Calculated properties

orthorhombic SrBi2Nb2O9 | HSE06, corrected for spin-orbit coupling | calculated smallest direct gap: 3.80 eV [observed: band gap = 3.43 eV (orthorhombic)]
cubic GeTe | GGA-PBE | calculated smallest direct gap: 0.38 eV
hexagonal Hg3AsS4Cl in P63mc, using the r²SCAN-relaxed structure | QSGW with the vertex | calculated smallest direct gap: 3.27 eV
PbCuAsS3 in Pmn21, on the r2SCAN structure | DD-r2SCANH with spin-orbit coupling | calculated smallest direct gap: 1.32 eV [observed: band gap = 1.33 eV (295 K)]
Ruddlesden-Popper Sr2TiO4 in I4/mmm, on the r2SCAN structure | TASK | calculated smallest direct gap: 2.97 eV
spinel Co3S4 | HSE06+D3 | calculated smallest direct gap: 2.18 eV
alpha-Cd3P2 in P42/nmc | B3LYP | calculated smallest direct gap: 0.79 eV [observed: band gap = 0.5 eV (bulk)]
chalcopyrite ZnSnSb2 | HSE06+D3 | calculated smallest direct gap: 0.78 eV [observed: band gap = 0.4 eV (chalcopyrite)]
orthorhombic Sr(N3)2 in Fddd | revPBE | calculated smallest direct gap: 3.71 eV
A-type Pr2O3 | GGA-PBEsol (remark: 4f levels left out) | calculated smallest direct gap: 3.99 eV
orthorhombic Ba3P3O10Cl in Pca21 | HSE06+D3 | calculated smallest direct gap: 7.20 eV
Li2In2GeS6 in Cc, on the r2SCAN structure | G0W0 from r2SCAN | calculated smallest direct gap: 3.80 eV [observed: band gap = 3.45 eV]
cubic NaClO3 | revTPSS | calculated smallest direct gap: 5.90 eV
orthorhombic Cs2CuNbSe4 in Fddd, cell and ions relaxed in r2SCAN+rVV10 | GLLB-SC | calculated smallest direct gap: 3.22 eV
K3B6O10Br in R3m, on the r2SCAN structure | LC-ωPBE | calculated smallest direct gap: 12.11 eV
chalcopyrite ZnGeAs2 in I-42d, using the r²SCAN-relaxed structure | HLE17 | calculated smallest direct gap: 0.33 eV [observed: band gap = 1.15 eV]
triclinic KAg2SbS3 in P-1 | HSE | calculated smallest direct gap: 2.73 eV
Ba2BiFeS5 in Pnma | r2SCAN+rVV10 | calculated smallest direct gap: 1.33 eV [observed: band gap = 1.28 eV (orthorhombic Pnma, powder, UV-vis-NIR absorption)]
BaHgS2 in Pmc21, on the r2SCAN+rVV10 structure | QSGW | calculated smallest direct gap: 2.65 eV
wurtzite AlN in P63mc, using the r²SCAN-relaxed structure | G0W0 from r2SCAN | calculated smallest direct gap: 6.40 eV [observed: band gap = 6.2 eV (2H, 300 K)]
orthorhombic Ba2YCu4O8 in Cmmm | HSEsol | calculated smallest direct gap: 1.31 eV
orthoferrite SmFeO3 in Pnma, on the r2SCAN+U structure | HSE (remark: 4f levels left out) | calculated smallest direct gap: 3.63 eV [observed: optical gap = 2.06 eV]
rhombohedral CsGeI3, cell and ions relaxed in r2SCAN+rVV10 | LC-ωPBE | calculated smallest direct gap: 4.85 eV [observed: band gap = 1.63 eV]
B6P in R-3m | BEEF-vdW | calculated smallest direct gap: 2.59 eV
CaI2 in P-3m1 | vdW-DF-cx | calculated smallest direct gap: 4.21 eV
Rb2TeI6 in Fm-3m, on the r2SCAN+rVV10 structure | r2SCANh | calculated smallest direct gap: 2.18 eV
monoclinic Zn2P2S6 in C2/m | vdW-DF3-opt2 | calculated smallest direct gap: 2.32 eV
monoclinic Ga4SnSe7 in Pc, cell and ions relaxed in r2SCAN+rVV10 | r2SCANh | calculated smallest direct gap: 2.79 eV [observed: band gap = 2.55 eV (monoclinic, single crystal)]
demicheleite-(Br) (BiSBr) in Pnma | r²SCAN | calculated smallest direct gap: 2.35 eV [observed: BiSBr (Pnma): smallest direct gap = 2.25 eV (nanostructure, optical absorption)]
zinc-blende CdS | r2SCAN0 | calculated smallest direct gap: 3.04 eV [observed: band gap = 2.4 eV (zincblende, 300 K, direct)]
ErBiW2O9 in Pnma, on the r2SCAN structure | HISS (remark: 4f levels left out) | calculated smallest direct gap: 4.94 eV
antifluorite K2Te | HSEsol | calculated smallest direct gap: 2.99 eV